r2SCAN+U, with HSE06's ε∞ run on Mg4Fe3GaO16B4 (Pm) finished: highest vibration at Γ, with the longitudinal shift = 1479 cm⁻¹, polar coupling factor 1/ε∞ − 1/ε0 = 0.1972
r2SCAN, from the optical spectrum run on Zr4YN6 (C2/m) finished: plasma energy of the free electrons = 3.42 eV
r2SCAN+U run on alpha-copper(II) orthovanadate finished: strongest infrared line = 722 cm⁻¹, strength of the strongest infrared line = 3302 km/mol per formula unit, strength per volume of all the infrared lines = 69.20 km/mol per Å³, share of the strongest infrared line in the strength of all = 31 %, highest vibration at Γ, without the longitudinal shift = 916 cm⁻¹
r2SCAN run on Hf2Ti2N3 (C2/m) finished: shear modulus = 138 GPa, Young's modulus = 346 GPa
r2SCAN+rVV10 run on lithium aluminum ditelluride (LiAlTe2) (I-42d) finished: lattice thermal conductivity in its best direction at 300 K by the Boltzmann equation in r2SCAN = 7.56 W/(m K)
r2SCAN run on Fe2Sc (Fd-3m) finished: width of the hyperbolic range of photon energy = 0.00 eV, chroma C* = 6, lightness L* = 81, redness a* = 3, yellowness b* = 6, least plasma energy over polarisations = 3.59 eV
r2SCAN run on cubic barium metatitanate (Pm-3m) finished: volume = 12.7 Å³/atom; vs observed: volume = 13.14 Å³/atom (298 K, diffraction)
HSE06 run on Pt3MgO6 (Cmmm) finished: electronic permittivity = 7.50, lowest optical vibration at Γ = 137 cm⁻¹, highest vibration at Γ, with the longitudinal shift = 776 cm⁻¹
r2SCAN run on AlRu3Si2 (Pmma) finished: volume = 12.6 Å³/atom
HSE06 run on TaNd3O7 (Cmcm) (remark: 4f levels left out) finished: calculated band gap = 4.93 eV
G0W0 from r2SCAN (with r2SCAN's spin-orbit coupling added) run on Ga2Ag2SeS3 (C2) finished: calculated least direct gap by G0W0 with spin-orbit coupling = 2.10 eV, calculated excess of the least direct gap over the band gap by G0W0 with spin-orbit coupling = 0.00 eV
r2SCAN+rVV10 run on Zr3O3N2 (Cmcm) finished: density = 5.06 g/cm³, energy above competing phases = 101 meV/atom, cohesive energy = 7.38 eV/atom
r2SCAN run on Hf3Sc(21-30) surface (P63/mmc) finished: surface energy = 1.92 J/m2
r2SCAN run on Be2Au (Fd-3m), wavelength: 633, thickness: 10 finished: least plasma energy over polarisations = 6.22 eV, ratio of the second-greatest to the greatest of the three principal plasma energies = 1, reflectance at 633 nm = 48 %, plasmonic quality −ε1/ε2 at 633 nm = 0.13, lightness L* = 71, redness a* = 5
r2SCAN run on AlNi15Fe4(100) surface (P4/mmm) finished: surface energy = 2.60 J/m2
an optimally tuned hybrid (PBE-based) run on Al3CuAs2Se2 (P-4m2) finished: tuned share of exact exchange at short range = 27.8 %, spread of the Wannier function that it's tuned on = 0.65 Å²
HSE06 run on La2C3N6 (R-3c) finished: net magnetic moment = 0.00 μB/atom
r2SCAN run on ZnFe8 (I4/mmm) finished: bulk modulus = 163 GPa
r2SCAN run on BaW2O12P2 (P21/c) finished: shear modulus = 42 GPa, Young's modulus = 104 GPa
r2SCAN run on Re4As6Se3 (R3m) finished: formation energy = -0.25 eV/atom
r2SCAN+U run on Mo2ScO6 (P21) finished: net magnetic moment = 0.00 μB/atom
r2SCAN run on Pd4Y2P3 (I-4m2) finished: net magnetic moment = 0.00 μB/atom
r2SCAN run on Tl3O4 (Fd-3m) finished: net magnetic moment = 0.00 μB/atom
anisotropic Eliashberg theory in r2SCAN run on Ir4Ca3Ge4 (I-43m) finished: superconducting temperature by anisotropic Eliashberg theory in r2SCAN = 5.0 K; vs observed: superconducting temperature = 1.8 K (roughly, from the heat capacity, on a polycrystal)